DFT results

antiperovskite Ni3InC | r2SCAN | enthalpy of formation: -0.07 eV per atom
L12 Pt3Pb (space group Pm-3m) | EAM (force field) (remark: without LO-TO splitting) | ω_max(Γ): 132 cm-1
YNi2GeAs (space group I4mm) | vdW-DF3-opt1 | volume per atom: 15.7 Å³ per atom
Au3Zn (space group I4/mmm) | HSE06 | volume per atom: 16.8 Å³ per atom; vs measured: Au3Zn (Cmce): volume 16.26 Å³/atom (diffraction)